First-principles data

Calculations on AlN [F-43m] (+1% biaxial strain in the (001) plane) with HSE03 yield a calculated smallest direct gap of 5.191 eV. As measured, AlN (F-43m) has a smallest direct gap of 5.93 eV (film, spectroscopic ellipsometry).

Calculations on silver phosphate [#164] (-0.5% uniaxial deformation along [11$\bar{2}$0]) with DFT-r2SCAN yield a calculated smallest direct gap of 1.163 eV.

With PBE0, we obtain for ScTeH [#187] a calculated smallest direct gap of 1.826 eV, a shear modulus (Hill average) of 59.93 GPa, a Young's modulus (Hill average) of 145.0 GPa, an elastic constant C11 of 151.8 GPa, an elastic constant C12 of 49.00 GPa and an elastic constant C13 of 44.87 GPa.

With DFT-HSE06, we obtain for Rb$_4$OCl$_2$ [#139] a calculated smallest direct gap of 1.648 eV.

With evGW0@r2SCAN, we obtain for ordered ZnSe$_{0.6}$S$_{0.2}$Te$_{0.2}$ [#8] ((001) biaxial strain, ε = +1%) a calculated smallest direct gap of 2.457 eV.

Calculations on YCsSeTe [#160] with LDA (VWN) yield a calculated smallest direct gap of 1.580 eV.

Calculations on rock-salt barium oxide (under +3% shear between [001] and [110]) with DFT-PBEsol yield a calculated smallest direct gap of 1.833 eV. In the lab, unstrained BaO (NaCl type, Fm-3m) shows a smallest direct gap of 3.98 eV (single crystal, 2 K, direct gap at X point).

Calculations on Al$_3$PSb$_2$ [#119] ((110) biaxial strain, ε$_∥$ = +1%, ε$_⊥$ = 0) with DFT-r2SCAN yield a calculated smallest direct gap of 1.158 eV.

Calculations on In$_2$Bi$_2$S$_5$O [#1] with r2SCAN+SOC yield a calculated smallest direct gap of 1.524 eV.

Calculations on BaSiP$_2$O$_8$ [#12] (-1% uniaxial deformation along [010]) with B3LYP yield a calculated smallest direct gap of 7.758 eV.

With DD-RSH-CAM, we obtain for LiZnAs [P63mc] a calculated smallest direct gap of 1.323 eV. Measurements on LiZnAs (F-43m) find a band gap of 1.51 eV.

With DFT-HSE06, we obtain for ordered Cd$_{0.75}$Zn$_{0.25}$S$_{0.125}$Se$_{0.875}$ [#156] ((0001) biaxial strain, ε = +3%) a calculated smallest direct gap of 1.618 eV, an energy relative to the unstrained cell of 13.23 meV/atom and a mean in-plane stress, positive in tension of 2.528 GPa.